The (110) surface of Mg3Mo2Al18 (space group Fd-3m) (ending in half a plane of Al over half a plane of MgMo, 2 Al, 2 Al, half a plane of Al and Mg2MoAl4) was studied in r2SCAN meta-GGA, where its electron work function equals 4.27 eV.
The (210) surface of Y3ZnN (space group Pm-3m) (ending in half a plane of YZn over Y2N) was studied in r2SCAN meta-GGA, where its electron work function equals 2.85 eV.
Within r2SCAN meta-GGA, the (100) surface of Ca2AuZn (space group Amm2) (ending in CaAu over CaZn) is found to have an electron work function of 2.96 eV.
Within r2SCAN meta-GGA, the (010) surface plane of PdCaSi (space group P2_1/c) (outermost layer PdCaSi, subsurface PdCaSi) is found to have an electron work function of 3.47 eV.
Within r2SCAN meta-GGA, the (010) surface of LaFe2Al8 (space group Pbam) (ending in Al over LaAl, Al, Al, Al, Fe, Fe, Al and 3 Al) is found to have an electron work function of 3.81 eV.
Within r2SCAN+rVV10, the (01-12) surface of Sn3Te4 (space group R-3m) (ending in half a plane of Te over Sn, half a plane of Te and Sn) is found to have an electron work function of 5.12 eV.
Within r2SCAN meta-GGA, the (100) surface plane of SnSc3B (space group Pm-3m) (outermost layer ScSn, subsurface Sc2B) is found to have an electron work function of 3.78 eV.
The (10-10) surface of Y3NiPt2Zn3 (space group P-62m) (ending in Pt over Y) was studied in r2SCAN meta-GGA, where its electron work function equals 3.65 eV.
Within r2SCAN meta-GGA, the (0001) surface plane of Zr2Mg (space group R-3m) (outermost layer half a layer of Mg, subsurface Zr) is found to have an electron work function of 3.12 eV.
Within r2SCAN meta-GGA, the (100) surface of alpha-NbO2 (space group I41/a) (ending in O over O and Nb) is found to have an electron work function of 3.79 eV.
The (110) surface plane of Ir4Mn (space group I4/m) (outermost layer half a layer of Mn, subsurface Ir) was studied in r2SCAN meta-GGA, where its electron work function equals 4.33 eV.
The (0001) surface plane of Fe5Si (space group P-3m1) (outermost layer half a layer of Fe, subsurface Si) was studied in r2SCAN meta-GGA, where its electron work function equals 4.12 eV.
Within r2SCAN meta-GGA, the (0001) surface plane of PtAg6F12 (space group R-3) (outermost layer 3 F, subsurface 3 F and 3 Ag) is found to have an electron work function of 6.36 eV.
Within r2SCAN meta-GGA, the (010) surface plane of Zn2PtSc (space group Pmmn) (outermost layer half a layer of ScPt, subsurface Zn) is found to have an electron work function of 3.68 eV.
The (210) surface plane of PtAsP (space group P2_13) (outermost layer P, subsurface P and 2 Pt) was studied in r2SCAN meta-GGA, where its electron work function equals 5.11 eV.
Within r2SCAN meta-GGA, the (110) surface plane of AlRh2Sc (space group Fm-3m) (outermost layer AlRh2Sc, subsurface AlRh2Sc) is found to have an electron work function of 4.18 eV.
Within r2SCAN meta-GGA, the (10-1) surface plane of Au2Ir3La6 (space group C2/m) (outermost layer La, subsurface 2 La) is found to have an electron work function of 3.00 eV.
Within r2SCAN meta-GGA, the (310) surface plane of RuV8 (space group I4/mmm) (outermost layer 3 V, subsurface V2Ru) is found to have an electron work function of 3.84 eV.
Within r2SCAN+rVV10, the (001) surface plane of Rb4P21I (space group Cmcm) (outermost layer half a layer of Rb, subsurface 2 P) is found to have an electron work function of 4.26 eV.
The (100) surface plane of Zn4AgLa5 (space group P4/mmm) (outermost layer AgZn4, subsurface 5 La) was studied in r2SCAN meta-GGA, where its electron work function equals 4.01 eV.
The (10-10) surface plane of Ga2PdMg3Y3 (space group P-62m) (outermost layer Ga, subsurface Y) was studied in r2SCAN meta-GGA, where its electron work function equals 3.73 eV.
The (100) surface plane of CuCo2S4 (copper cobalt sulfide) (space group Fd-3m) (outermost layer half a layer of Cu, subsurface 2 S) was studied in r2SCAN meta-GGA, where its electron work function equals 5.40 eV.
The (100) surface plane of RhSr2N (space group P4/mmm) (outermost layer half a layer of Sr, subsurface SrRhN) was studied in r2SCAN+rVV10, where its electron work function equals 2.59 eV.
Within r2SCAN meta-GGA, the (100) surface of CuGeSiP3 (space group Cm) (ending in CuP over SiP) is found to have an electron work function of 5.51 eV.
The (0001) surface plane of 6R-tantalum diselenide (outermost layer Se, subsurface Ta, Se and Se) was studied in r2SCAN+rVV10, where its electron work function equals 4.83 eV. As measured, TaSe2 (P63/mmc) has a work function of 5.5 eV (film, 4 layers, in-situ ultraviolet photoemission).
Within r2SCAN meta-GGA, the (100) surface of FeCo3 (space group P4/mmm) (ending in 2 Co over FeCo) is found to have an electron work function of 3.93 eV.
Within r2SCAN meta-GGA, the (121) surface of FeIr4 (space group I4/m) (ending in FeIr4 over FeIr4) is found to have an electron work function of 5.31 eV.
The (10-11) surface plane of Nb7Sr6O21 (space group R-3) (outermost layer NbO2, subsurface SrO, NbO2, SrO, NbO2 and SrO) was studied in r2SCAN meta-GGA, where its electron work function equals 3.51 eV.
Within r2SCAN meta-GGA, the (10-11) surface plane of Chevrel phase Mo6InS8 (outermost layer half a layer of In, subsurface S) is found to have an electron work function of 4.87 eV.
Within r2SCAN+rVV10, the (10-10) surface of La5Bi3 (space group P63/mcm) (ending in Bi over La) is found to have an electron work function of 3.45 eV.
The (11-20) surface plane of Mo6TbS8 (space group R-3) (outermost layer half a layer of S, subsurface half a layer of S and Mo) was studied in r2SCAN meta-GGA, where its electron work function equals 5.22 eV.
Within r2SCAN meta-GGA, the (10-11) surface plane of Hf (hafnium) (space group P6/mmm) (outermost layer Hf, subsurface Hf and Hf) is found to have an electron work function of 3.95 eV. When Hf (hcp, P63/mmc) is measured, the work function is 3.9 eV (photoemission).